Task: estimate the PBEsol result for trigonal ZnPtF6 (space group #163).
Answer: enthalpy of formation -1.71 eV/atom

Q: What does optB86b-vdW give for TaW3S7Te (space group P3m1)?
A: The enthalpy of formation is -0.89 eV/atom.

Q: What does BEEF-vdW give for monoclinic In3BN2Sb2 (space group #6) (remark: doubtful: it includes the strain energy of another functional's geometry)?
A: The enthalpy of formation is 0.11 eV/atom.

Task: estimate the r2SCAN+D3(BJ) result for C12H12Cl4CuN2 (space group P-1).
Answer: enthalpy of formation -0.24 eV/atom

Q: What does PBEsol give for orthorhombic BeSnPAs (space group #24)?
A: The enthalpy of formation is -0.19 eV/atom.

Q: What does PET-OMat-S (machine-learned potential) give for cubic IrAl (space group #198)?
A: The enthalpy of formation is -0.79 eV/atom.
Experimentally, IrAl (Pm-3m) has a formation enthalpy of -185.5 kJ/mol (powder, direct synthesis calorimetry).

Q: What does PBEsol give for TiMoAl6 (space group C2/m)?
A: The enthalpy of formation is -0.37 eV/atom.

Task: estimate the LDA result for rhombohedral Mg4Rh2PtAu (space group #166) (remark: doubtful: it includes the strain energy of another functional's geometry).
Answer: enthalpy of formation -0.64 eV/atom